With DFT-HSE06, we obtain for ordered Ta$_{0.875}$Nb$_{0.125}$ (Pmmm) a calculated bandgap energy of 0.00 eV.

Measurements on Mn1 Pt1 (P4/mmm) find a band gap of 0 eV (metallic, no gap). Calculations on Mn1 Pt1 (P4/mmm) with MS2 yield a calculated bandgap energy of 0.00 eV.

In experiments on unstrained SnO2 (rutile, P42/mnm), the band gap is 3.7 eV (0 K). Calculations on rutile SnO$_2$ (-3% equibiaxial strain in (100)) with B3LYP yield a calculated bandgap energy of 3.61 eV.

With HSE12s, we obtain for Nb8Cr (I4/mmm) a calculated bandgap energy of 0.00 eV.

With SOGGA, we obtain for C8 Sc3 Ti5 (R$\bar{3}$m) a calculated bandgap energy of 0.00 eV.

Calculations on Al1 C2 Nb4 Zn1 (P$\bar{6}$m2) with DFT-r2SCAN yield a calculated bandgap energy of 0.00 eV.

Calculations on Rb2CaMn2Te4 (C2/m) (on the lattice of Cs2CaMn2Te4) with DFT-HSE06 yield a calculated bandgap energy of 2.69 eV.

With HSE06+D3, we obtain for Cl2 Yb1 (P$\bar{3}$m1) (remark: doubtful: two programs disagree under rVV10; 4f levels left out) a calculated bandgap energy of 6.90 eV.

Calculations on Cu3 P1 Te4 (I$\bar{4}$2m) with DFT-HSE06 yield a calculated bandgap energy of 0.00 eV.

With DFT-PBEsol, we obtain for B4 Ta3 Ti1 (Pmm2) (ε = +2.4% along [001], all other strain components zero) a calculated bandgap energy of 0.00 eV.

Calculations on Al1 Fe3 In1 Si3 (P$\bar{1}$) (-1% equibiaxial strain in (001)) with DFT-HSE06 yield a calculated bandgap energy of 0.79 eV.

Calculations on Fe2Sb3 (R-3c) with PBEsol+SOC yield a calculated bandgap energy of 0.00 eV.

With HSE12s, we obtain for Sr3MnFeO7 (Cmcm) (remark: not the ground state) a calculated bandgap energy of 0.00 eV.

With HISS, we obtain for Nb1 Pd8 Ti1 (P4/m) (at 6 GPa) a calculated bandgap energy of 0.00 eV.

Calculations on Tm2PdPtSb2 (P-4m2) with DFT-HSE06 (remark: doubtful) yield a calculated bandgap energy of 0.35 eV.

With r²SCAN+rVV10, we obtain for Pt5 Rh1 (P4/mmm) (+4.5% equibiaxial strain in (001)) a calculated bandgap energy of 0.00 eV.

Calculations on Ni3 Rh5 (I$\bar{4}$m2) (in the unit cell of Co$_5$Ni$_3$) with r²SCAN-L yield a calculated bandgap energy of 0.00 eV.

With DFT-HSE06, we obtain for Co1 Ni2 Zn1 (P4mm) a calculated bandgap energy of 0.00 eV.

Calculations on Ge2 Ni1 Y6 (P$\bar{6}$2m) with HISS yield a calculated bandgap energy of 0.00 eV.

With rev-vdW-DF2, we obtain for Hf1 Pt1 S3 Te1 (P3m1) (uniaxially strained by +1.5% along [0001]) a calculated bandgap energy of 0.16 eV.

In experiments on LiTaO3 (R3c), the band gap is 4.6 eV. Calculations on LiNbO3-type LiTaO$_3$ with DFT-HSE06 yield a calculated bandgap energy of 5.26 eV.

With DFT-r2SCAN, we obtain for Cd4STe3 (R3m) (on the lattice of Hg4STe3) a calculated bandgap energy of 0.65 eV.

Calculations on PbZnSSe (P63mc) (on the lattice of HgZnSSe) with PBE0 yield a calculated bandgap energy of 1.78 eV.

Calculations on Ag5 Tl3 (C2/m) with HISS yield a calculated bandgap energy of 0.00 eV.